| Formula | Symmetry | Case | Functional | Remark | Result | experimental value |
|---|---|---|---|---|---|---|
| zinc-blende InAs | F-43m | - | rVV10 | - | longitudinal acoustic velocity (vL) 3.87 km/s; transverse elastic wave velocity 2.11 km/s; Debye temperature 223 K | longitudinal speed of sound = 4.28 km/s, transverse speed of sound = 2.35 km/s, Debye temperature = 249 K (sphalerite) |
| tetragonal Ru2Ge3 | - | - | r2SCAN meta-GGA | - | heat of formation -0.3 eV atom⁻¹ | - |
| SrGa2O4 | P21/c | - | DFT (PBEsol) | of the electrons alone, at long wavelengths | optical refractive index 1.86; Δn 0.0443 | - |
| Nowotny–Juza LiZnN | - | - | PBE0 | - | heat of formation -0.3 eV atom⁻¹ | formation enthalpy = -137 kJ/mol (powder, high-temperature oxide melt drop solution calorimetry) |
| perovskite GdMnO3 | - | - | r2SCAN meta-GGA | - | binding energy per atom relative to free atoms 6.12 eV atom⁻¹ | - |
| alpha-Ag3VO4 | - | - | PBE+U | - | heat of formation -1.2 eV atom⁻¹ | - |
| PtCu3 | Pm-3m | - | LAK | - | heat of formation -0.2 eV atom⁻¹ | formation enthalpy = -43.2 kJ/mol |
| TlInP2Se6 | P-1 | at the r2SCAN+rVV10 geometry | evGW0 | - | calculated E_gap 2.6 eV | - |
| half-Heusler TiNiSn | - | - | r2SCANh | - | atomic volume 17 Å^3/atom | volume = 17.47 Å³/atom (diffraction) |
| Cs2CdGe3S8 | P2_12_12_1 | - | revPBE+D3 | - | atomic volume 28 Å^3/atom | volume = 28.32 Å³/atom (293 K, diffraction) |
| B20 OsSi | - | - | HSE06 hybrid DFT | - | calculated direct band gap 1.20 eV | band gap = 0.34 eV (direct) |
| Y5Pb3 | P6_3/mcm | - | BEEF-vdW | - | heat of formation -0.5 eV atom⁻¹ | formation enthalpy = -518.4 kJ/mol (high-temperature direct synthesis calorimetry) |
| RbClO3 | R3m | - | r2SCAN+rVV10 | - | calculated direct band gap 5.55 eV | - |
| Ag2WO4 | Pnn2 | - | DFT (PBE) | - | heat of formation -1.3 eV atom⁻¹ | Ag2WO4 (phase not stated): formation enthalpy = -965.71 kJ/mol, or -1.4298 eV/atom |
| GdScO3 | Pnma | - | revPBE+D3 | in its own antiferromagnetic order | net magnetic moment μ 0.0 μ_B/atom | - |
| L21 Ru2VGe | - | - | BLYP | - | atomic volume 14 Å^3/atom | - |